Calculated properties

cubic RuTe2 was studied in DFT-PBEsol, where its mean atomic volume equals 21.6 Å³/atom. Experiment gives it a volume of 21.75 Å³/atom (diffraction).

Ru2RhPt (space group I4/mmm) was studied in DFT-PBEsol (remark: without LO-TO splitting), where its top zone-centre optical mode equals 224 1/cm.

Within DFT-PBEsol, HfZrCO (space group P4/mmm) is found to have a mean ρ0 × λ over crystal directions of 8.398 10⁻¹⁶ Ω m², a ρλ figure of merit for basal-plane transport of 8.722 10⁻¹⁶ Ω m², a ρ × λ parallel to the c axis of 7.817 10⁻¹⁶ Ω m², a Poisson's ratio (Hill) of 0.267, a longitudinal sound speed in the polycrystalline material of 6.396 km s⁻¹ and a transverse elastic wave velocity in the polycrystal of 3.607 km s⁻¹.

Within DFT-PBEsol, W2NbCN2 (space group P3m1) is found to have a K0 of 375 GPa.